DFT results

Calculations on the (11-20) surface of rhombohedral CuMg2Ca2 (R-3m) (thickness t = 5.2 Å) with hybrid DFT (HSE06) yield a calculated bandgap energy of 0.00 eV. With DFT-PBEsol, we obtain for the (001) surface of cubic Al12Re (Im-3) (thickness t = 3.7 Å) a calculated bandgap energy of 0.00 eV. With hybrid DFT (HSE06), we obtain for monoclinic Al4CdSbAsP2Se (Pm) a calculated bandgap energy of 1.40 eV. With DFT-PBEsol, we obtain for the (001) surface of BaPd8P2 (C2/m) (15.0 Å film) a calculated bandgap energy of 0.00 eV. Calculations on triclinic InCdLiTe2Se (P1) with TPSSh yield a calculated bandgap energy of 1.86 eV. With DFT (r2SCAN), we obtain for orthorhombic GaAgSr2 (Amm2) a calculated bandgap energy of 0.00 eV. Calculations on the (10-10) surface of rhombohedral LuNaO2 (R-3m) (thickness t = 3.8 Å) with hybrid DFT (HSE06) yield a calculated bandgap energy of 1.65 eV. With PBEsol+DMFT, we obtain for the (001) surface of tetragonal Ni2Ir (I4/mmm) (thickness t = 5.1 Å) a calculated bandgap energy of 0.00 eV. Calculations on the (110) surface of Sr3YZn4 (P4/mmm) (5.3 Å film) with vdW-DF-C09 yield a calculated bandgap energy of 0.00 eV. With sX-LDA, we obtain for triclinic Ir3CoSb4P4 (P1) a calculated bandgap energy of 0.30 eV. Calculations on a two-dimensional (2D) nanosheet of hexagonal ZrTe2 (P6_3mc) (1 ML) with SOGGA yield a calculated bandgap energy of 0.00 eV. Calculations on the (100) surface of tetragonal Cu2RhFe (I-4m2) (thickness t = 5.5 Å) with hybrid DFT (HSE06) yield a calculated bandgap energy of 0.00 eV. With M08-HX, we obtain for B8P2As2BiSb3 (Pm) a calculated bandgap energy of 2.92 eV. Calculations on the (001) surface of monoclinic BeLiN (P2_1/c) (thickness t = 4.7 Å) with PBEsol+D3(BJ) yield a calculated bandgap energy of 1.15 eV. With DFT-PBEsol, we obtain for the (100) surface of tetragonal AlPd7Ge2 (I4/mmm) (thickness t = 4.0 Å) a calculated bandgap energy of 0.00 eV. Calculations on the (001) surface of tetragonal Pd2Te (I4/mmm) (thickness t = 4.1 Å) with hybrid DFT (HSE06) yield a calculated bandgap energy of 0.00 eV. Calculations on the (110) surface of orthorhombic CoLaC2 (Amm2) (thickness t = 11.8 Å) with DFT (r2SCAN) yield a calculated bandgap energy of 0.18 eV. With hybrid DFT (HSE06), we obtain for monoclinic Al5Ir3Co2 (C2/m) a calculated bandgap energy of 0.00 eV. Calculations on the (100) surface of CuZn3Ga (Cmcm) (4.3 Å film) with MS1 yield a calculated bandgap energy of 0.00 eV. Calculations on the (11-20) surface of rhombohedral AlZnPS (R3m) (thickness t = 13.4 Å) with r2SCAN+D3(BJ)-ATM yield a calculated bandgap energy of 2.17 eV. With DFT-PBEsol, we obtain for the (100) surface of SrSiAs2O8 (C2/m) (7.9 Å film) a calculated bandgap energy of 0.00 eV. With DFT-PBEsol, we obtain for orthorhombic Ga5P3As2 (Imm2) a calculated bandgap energy of 1.13 eV. When GaAs0.4P0.6 (alloy, F-43m) is measured, the band gap is 2.1 eV (300 K). Calculations on the (110) surface of tetragonal AuPt2 (I4/mmm) (thickness t = 4.0 Å) with HSEsol yield a calculated bandgap energy of 0.00 eV. With hybrid DFT (HSE06), we obtain for monoclinic Hg3Te2S (C2) a calculated bandgap energy of 1.08 eV.